Calculations on MgAg2SiSe2S2 (Pc) with WC (remark: doubtful: it includes the strain energy of another functional's geometry) yield a mixing energy relative to MgAg2SiSe4 and MgAg2SiS4 in the Pmn21 structure of 3.626 meV atom⁻¹.
Calculations on TiNbVW (F-43m) (at p = 3 GPa) with DFT (r2SCAN) yield a DOS near EF (about ±0.2 eV) of 1.580 states/eV per atom and a ⟨vF⟩ of 3.927 10⁵ m/s.
Calculations on RbZn2BO3Br2 (R32) with DFT (r2SCAN) yield an enthalpy of formation of -1.96 eV atom⁻¹.
With DFT (LDA), we obtain for GaAl6P7 (R3m) an enthalpy of formation of -0.61 eV atom⁻¹.
Calculations on Cs2CaI4 (I4/mmm) with DFT (PBEsol) yield an average volume per atom of 49.2 A^3/atom.
With DFT (r2SCAN), we obtain for CsGeO6I (P312) a conduction-band effective mass of 0.62 m_0.
With optB88-vdW, we obtain for HgSnN2 (I-42d) a lowest zone-centre optic mode frequency (negative when imaginary) of 58.12 1/cm.
With DFT (r2SCAN), we obtain for ordered Cs0.5Rb0.5Cl (P4/mmm) an average volume per atom of 33.0 A^3/atom.
With PBEsol+U+SOC, we obtain for NaNiCl3 (R-3) a magnetic moment of 0.40 μ_B/atom.
Calculations on WCrSi2C4 (P3m1) with HISS yield a theoretical bandgap of 0.00 eV.
Calculations on Al2SSeTe (Cm) with DFT (r2SCAN) yield a crystallographic density Dx of 3.623 g/cm3, a mean nearest-neighbor separation of 2.367 angstrom, a length of lattice vector a of 12.83 angstrom, a cell length b of 3.925 angstrom, a c of 5.823 angstrom and a ∠(a, c) of the conventional cell of 113.9 deg.
Calculations on wolframite-type ScTaO4 (P2/c) with SevenNet-0 (machine-learned potential) yield an average volume per atom of 12.0 A^3/atom.
With vdW-DF-C09, we obtain for Ba4Cu (Pm-3m) (cell parameters taken from Ba4Pt) a lowest zone-centre optic mode frequency (negative when imaginary) of 23.97 1/cm.
When VTe2 (C2/m) is measured, the volume is 24.47 Å³/atom (diffraction). With rVV10, we obtain for VTe2 (P-3m1) an average volume per atom of 26.6 A^3/atom.
Calculations on GaVO4 (P2/c) with TASK yield a theoretical minimum direct band gap of 2.071 eV.
Calculations on GaAl2P2Sb (I-4m2) with TM yield a conduction-band effective mass of 0.34 m_0.